Band gap, by material and method

La3Ge2S8I (C2/c): calculated: r2SCAN+rVV10 2.44 eV | measured: 3.1 eV (monoclinic)
Heusler LiRhGa2: calculated: DFT-HSE06 0.00 eV; DFT-PBEsol 0.00 eV; DFT-r2SCAN 0.00 eV | measured: 0 eV (a metal, no gap)
Mo3Re (Pm-3n): calculated: DFT-r2SCAN 0.00 eV; DFT-PBEsol 0.00 eV; DFT-PBE 0.00 eV | measured: 0 eV (A15, a metal, no gap)
ThRu3B2 (P6/mmm): calculated: DFT-r2SCAN 0.00 eV; WC 0.00 eV; DFT-PBE 0.00 eV | measured: 0 eV (hP6 (CaCu5 type), a metal, no gap)
Sr2Al2SiO7 (P-421m): calculated: DFT-r2SCAN 4.97 eV; PBE0 6.74 eV; DFT-HSE06 6.00 eV | measured: 5.72 eV (optical gap, tetragonal, powder, host absorption edge, undoped, diffuse reflectance)
CeOCl (P4/nmm): calculated: DFT-PBE 0.00 eV; r2SCAN+rVV10 0.39 eV; DFT-r2SCAN 0.69 eV | measured: 3.05 eV (optical)
Sr2ZnTeO6 (C2/m): calculated: DFT-PBEsol 1.68 eV; DFT-PBE 1.53 eV; DFT-HSE06 3.51 eV | measured: 4.14 eV (powder, 298 K, diffuse reflectance)
W2As3 (C2/m): calculated: DFT-r2SCAN 0.00 eV; DFT-PBEsol 0.00 eV; DFT-PBE 0.00 eV | measured: 0 eV (metallic, no gap)